Task: estimate the PBEsol result for neutral Ta on the Hf site in Hf2Ta3C5 [C2/m, No. 12] (calculated in a cell of 30 atoms).
Answer: density of states within about 0.4 eV of the Fermi energy 0.271 states/eV per atom

Q: What does RPBE give for the (110) surface of PtPdCo2 [Pmmm] (8.7 Å film)?
A: The E_vac − EF is 4.86 eV.

Q: What does PBEsol give for a (110)-oriented beta-LiPb surface (thickness t = 7.4 Å)?
A: The E_vac − EF is 3.95 eV.

Q: What does LDA give for neutral Zn on the Cd site in MgCdZn2S4 [P3m1, No. 156] (32-atom cell, μi = μi(pure element)) (remark: doubtful: it includes the strain energy of another functional's geometry)?
A: The formation energy is -0.07 eV.

Q: What does PET-OMAD-S+D3(BJ) (machine-learned potential) give for CdMg2ZnSe2Te2 [Cmm2, No. 35]?
A: The Hill shear modulus is 14.53 GPa, the VRH Young's modulus is 39.60 GPa, the highest Γ-point phonon frequency of the simulation cell is 290.8 cm^-1, the ΔH_mix relative to CdZn3Se2Te2 (Cmm2) and CdMg3Se2Te2 (Cmm2) is 6.108 meV/atom, the Poisson's ratio from the Hill-averaged bulk and shear moduli is 0.363 and the polycrystalline longitudinal sound velocity is 3.757 km/s.

Q: What does PBEsol+D3(BJ) give for the (100) surface of θ-Al2Cu [I4/mcm] (6.0 Å film) (remark: doubtful: it includes the strain energy of another functional's geometry)?
A: The γ_surf is 2.02 J m⁻².

Task: estimate the PBEsol result for neutral interstitial Li in chalcopyrite MgSiAs2 [I-42d, No. 122] (calculated in a cell of 32 atoms).
Answer: max. displacement of host atoms 0.226 Å

Q: What does PBEsol give for a (0001)-oriented hcp Cu surface [P6_3/mmc, No. 194] (thickness t = 16.5 Å)?
A: The γ_surf is 1.59 J m⁻².
Measurements on Cu (Fm-3m) find a mean surface energy of 1.78 J/m².

Q: What does RPBE give for InGa2As2Sb [P3m1, No. 156]?
A: The density of states within about 0.4 eV of the Fermi energy is 0.031 states/eV per atom.

Q: What does PBEsol give for a (100)-oriented ordered Zr0.5Ti0.5O2 surface [I-4m2, No. 119] (thickness t = 7.8 Å)?
A: The E_vac − E_VBM is 6.83 eV.

Q: What does PBE give for a (010)-oriented PtNiGeSi surface [Pmc2_1, No. 26] (thickness t = 18.0 Å)?
A: The E_vac − EF is 4.67 eV.

Q: What does HSE03 give for a (11-20)-oriented hexagonal CdTe surface [P6_3mc, No. 186] (thickness t = 9.2 Å)?
A: The calculated min. direct gap is 2.297 eV.
Experimentally, CdTe (P63mc) has a band gap of 1.47 eV (film, UV-Vis absorption).